| Crystal | Space group | Case | Theory | Remark | Result | expt. |
|---|---|---|---|---|---|---|
| CrNi₇ | P4/mmm | - | r²SCAN | - | density of states within about 0.2 eV of the Fermi energy 1.399 states/eV per atom; near-E_F spin polarization -22.16 % | - |
| BaRa₂Sc₃Si₃H₃ | R3 | - | PET-MAD-S 1.6 (machine-learned potential) | - | heat of formation -0.5 eV/atom | - |
| HfZrB | C2/m | - | PET-OMAD-S (machine-learned potential) | - | average volume per atom 16 A^3/atom | - |
| Li₂SrPH | Cmcm | - | evGW0@r²SCAN | - | computed E_g (direct) 3.031 eV | - |
| LaBiS | P4/nmm | biaxial ε_∥ = -1.6%, (001) plane | PET-OMat-S (machine-learned potential) | - | E(ε) − E(0) 8.283 meV atom⁻¹; mean in-plane normal stress in the tension-positive convention -3.021 GPa | - |
| HfAgSi₂ | P4/nmm | - | OFR2 | - | density of states within about 0.2 eV of the Fermi energy 0.399 states/eV per atom | - |
| C₁₀H₆Br₂AgI₄N₂ | P1̄ | - | rVV10 | doubtful: a missing or small moment may come from starting with too little spin, or none | heat of formation -0.1 eV/atom | - |
| BaAlBr₆ | Fm3̄m | at 3 GPa | PET-OMat-S (machine-learned potential) | - | average volume per atom 41 A^3/atom | - |
| Ge₄Si₃C | R3m | biaxial ε_∥ = +3%, (112̄0) plane | PBEsol | - | average volume per atom 20 A^3/atom | - |
| W3VSe3Te5 | P3m1 | - | PBEsol+DMFT | - | largest long-lived d-shell local moment in the paramagnetic state 0.738 μ_B; maximum equal-time d-shell moment 1.969 μ_B; effective mass enhancement 1.708 | - |
| GdBi₂O₄Cl | P4/mmm | - | PBEsol+SOC | - | total magnetic moment per atom 0.9 μB/atom | - |
| L12 NbCo3 | Pm-3m | -0.8% uniaxial strain along [001] | PBEsol | - | average volume per atom 11 A^3/atom | - |
| SrIn₂S₄ | I422 | - | PET-MAD-S 1.6 (machine-learned potential) | - | isotropic shear modulus μ (Hill approximation) 19.12 GPa; Young's modulus E in the Hill approximation 48.46 GPa; C11 53.59 GPa; C12 20.85 GPa; C13 16.70 GPa; C33 107.5 GPa | - |
| Ba2LuRuO6 | Fm-3m | started as R-3 | SOGGA | not the ground state | heat of formation -2.5 eV/atom | - |
| CrPt₆Sb | P4/mmm | - | optPBE-vdW | - | total magnetic moment per atom 0.4 μB/atom | - |
| MnFe₂Si | Fm3̄m | - | r²SCAN | - | total magnetic moment per atom 0.8 μB/atom | saturation moment per atom = 0.583 μB (L2_1) |
| UPSe | P4/nmm | - | PBEsol | - | average volume per atom 20 A^3/atom | volume = 21.30 Å³/atom (diffraction) |
| Y₄Zn₃Ga | R3̄m | - | PET-OMat-S (machine-learned potential) | - | heat of formation -0.4 eV/atom | - |
| Fe₅RhPd₂ | I4/mmm | - | MACE-MPA-0 (machine-learned potential) | - | isotropic shear modulus μ (Hill approximation) 52.80 GPa; Young's modulus E in the Hill approximation 143.4 GPa; C11 258.8 GPa; C12 80.69 GPa; C13 163.0 GPa; C33 191.8 GPa | - |
| Mg₃Pt₃Al₂ | Immm | - | PET-OMat-S (machine-learned potential) | - | B_0 97 GPa | - |
| Ti₃Pt₂NiSi₃ | P3m1 | uniaxial strain ε = +2% along [112̄0] | B3PW91 | - | computed E_g (direct) 2.220 eV | - |
| Y₃Ru₂Sn | P4/mmm | - | HSE12s+SOC | - | density of states within about 0.2 eV of the Fermi energy 0.355 states/eV per atom | - |
| Ta₃W₃Mo₂ | Cmm2 | - | EAM (force field) | - | isotropic shear modulus μ (Hill approximation) 107.4 GPa; Young's modulus E in the Hill approximation 282.1 GPa; Hill-averaged Poisson ratio 0.313; longitudinal wave speed c_L in a polycrystal 4.939 km/s; polycrystalline shear wave velocity 2.576 km/s; Debye characteristic temperature from elastic data 337.1 K | - |
| Mg₂Cr₂O₇ | C2/m | magnetic configuration: parallel | HSE06 | - | computed electronic band gap 1.1 eV | - |
| MgHg₂Zn₂S₅ | C222₁ | - | PET-OMat-S (machine-learned potential) | - | B_0 58 GPa | - |
| Ba₂OSe | P4/nmm | - | HSEsol | - | computed electronic band gap 3.0 eV | - |
| Na₂RbAsF₆ | Fm3̄m | - | HSE06 | - | mass density 2.694 g/cm³; average distance from each atom to its closest neighbor 2.338 angstrom; length of lattice vector a 9.244 angstrom; mean bond length between the Na site and its 12 nearest neighbours 3.280 angstrom | - |
| KClF₆ | R3̄m | - | BLYP+D3 | without LO-TO splitting | highest phonon wavenumber at q = 0 (without LO–TO splitting) 621 1/cm | - |
| Mg₂ZnSe₂Te | Cmc2₁ | - | PBE0 | - | computed electronic band gap 3.7 eV | - |
| HfZrRu₂N₄ | P3m1 | - | r²SCAN+D3(BJ) | doubtful: it includes the strain energy of another functional's geometry | heat of formation -0.7 eV/atom | - |
| C3H5Br5NNb | Pna21 | - | HSE06+D3(BJ) | without LO-TO splitting | highest phonon wavenumber at q = 0 (without LO–TO splitting) 3164 1/cm | - |
| KSeO₄ | P1̄ | uniaxial strain ∥ [100]: +2.25%, transverse dimensions constant | HSE06+BSE | - | binding energy of the first direct exciton 3.562 eV; energy of the first bright exciton 4.218 eV | - |